{"formula": "rhombohedral ordered Ga0.5Al0.5Sb", "sg": "#166", "xc": "PET-OMAD-S (machine-learned potential)", "bulk modulus [GPa]": 60}
{"formula": "B2 TiRu", "sg": "Pm-3m", "xc": "DFT-PBE", "density of states within about 0.2 eV of the Fermi level [states/eV per atom]": 0.255, "mean Fermi velocity [10⁵ m/s]": 7.328, "Drude plasma energy (mean over directions) [eV]": 4.973, "resistivity times mean free path, ρλ (mean over directions) [10⁻¹⁶ Ω m²]": 14.47}
{"formula": "Al3P2As", "sg": "P3m1", "xc": "DFT (LDA)", "volume [Å³ per atom]": 20.8}
{"formula": "orthorhombic TiCu", "sg": "#62", "xc": "PET-OMAD-S (machine-learned potential)", "bulk modulus [GPa]": 130}
{"formula": "tetragonal TaPt2Al", "sg": "#123", "xc": "DFT-PBEsol", "volume [Å³ per atom]": 15.1}
{"formula": "hexagonal Hf3TaB8", "sg": "#191", "xc": "PET-OMAD-S (machine-learned potential)", "elastic constant C44 [GPa]": 228.3, "highest zone-centre vibration of the computed cell [cm⁻¹]": 780.5, "energy of mixing from HfB2 and TaB2 in the P6/mmm structure [meV/atom]": -14.12, "Poisson's ratio (Hill average)": 0.156, "longitudinal speed of sound in a polycrystal [km/s]": 6.580, "transverse speed of sound in a polycrystal [km/s]": 4.200}
{"formula": "orthorhombic AgTaW2", "sg": "#35", "xc": "PET-OMat-S (machine-learned potential)", "formation energy [eV per atom]": 0.22}
{"formula": "MoNiAl2", "sg": "Fm-3m", "xc": "PET-OMAD-S (machine-learned potential)", "volume [Å³ per atom]": 13.3}
{"formula": "ZrVC2", "sg": "P4/mmm", "xc": "DFT-PBE", "volume [Å³ per atom]": 11.1}
{"formula": "B2 CoAl", "sg": "Pm-3m", "case": "+2.25% uniaxial strain along [110]", "xc": "DFT-PBEsol", "density [g/cm³]": 6.261, "mean distance to the nearest neighbour [Å]": 2.436, "shortest distance from Co to its first shell of neighbours [Å]": 2.436, "longest distance from Co to its first shell of neighbours [Å]": 2.475, "mean transverse strain [%]": -0.450, "lab value": "unstrained CoAl (Pm-3m): density = 6.04 g/cm³"}
{"formula": "tetragonal TiNbTaAl5", "sg": "#123", "xc": "DFT-PBEsol", "remark": "doubtful", "density of states within about 0.2 eV of the Fermi level [states/eV per atom]": 0.354}
{"formula": "cubic gold", "sg": "#225", "xc": "SevenNet-l3i5 (machine-learned potential)", "volume [Å³ per atom]": 18.1, "lab value": "volume = 16.96 Å³/atom (diffraction)"}
{"formula": "rock-salt strontium selenide", "sg": "#225", "case": "at 8 GPa", "xc": "PBEsol on HSE06 bands with spin–orbit coupling", "electron mobility at 300 K (mean over directions) [cm²/(V s)]": 91.07, "hole mobility at 300 K (mean over directions) [cm²/(V s)]": 53.52}
{"formula": "AlBPSb", "sg": "P3m1", "case": "+0.8% uniaxial strain along [0001]", "xc": "MACE-MPA-0 (machine-learned potential)", "volume [Å³ per atom]": 20.3}
{"formula": "pyrite-type copper diselenide", "xc": "PET-OMAD-S (machine-learned potential)", "volume [Å³ per atom]": 18.4, "lab value": "CuSe2 (Pnnm): volume = 19.43 Å³/atom (diffraction)"}
{"formula": "cubic Ti3AlGe", "sg": "#221", "xc": "DFT-PBEsol", "density [g/cm³]": 4.079, "mean distance to the nearest neighbour [Å]": 2.505, "lattice constant a [Å]": 4.626, "mean distance from the Ge site to its 6 nearest neighbours [Å]": 2.313}